Calculated properties

* cubic double perovskite Ba2MgWO6, neutral Ba-site vacancy, 30-atom supercell: DFT (PBE) calculated largest spacing between adjacent energy levels near the Fermi level 2.777 eV, calculated E_LUMO − E_HOMO 0.000 eV
* Li2CdSiGe2 (R3m), neutral Ge on the Si site, 24-atom supercell, elemental reference states: RPBE (remark: doubtful: it includes the strain energy of another functional's geometry) formation enthalpy -0.26 eV
* CaMgNi4 (F-43m), Cd substituting for Mg, 1 in 4: DFT (PBE) density of states within about 0.4 eV of the Fermi energy 0.929 states/eV per atom
* SnIrO4 (I4_1md), (110) facet, film 6.9 angstroms in thickness: MACE-MPA-0 (machine-learned potential) γ_surf 1.23 J/m^2
* CdPtF6 (R-3), Ga substituting for Cd, 1 in 4: DFT (PBEsol) (remark: doubtful) cell spin magnetic moment 1 μ_B
* Al (Fm-3m): DFT (PBEsol) average volume per atom 16.3 Å^3/atom; vs experiment: volume = 16.41 Å³/atom (diffraction)
* ordered W0.25Mo0.75Te0.75S0.5Se0.75 (Pm): rev-vdW-DF2 harmonic mean of the directional hole effective masses 1.328 m₀, alloy formation enthalpy from the Pm parent compounds WMo3S5Se3 and WMo3Te5Se3 15.68 meV atom⁻¹
* ordered Sc0.5Ga0.5N (P3m1), (11-20) facet, film 10.1 angstroms in thickness: r2SCAN meta-GGA E_vac − E_VBM 4.46 eV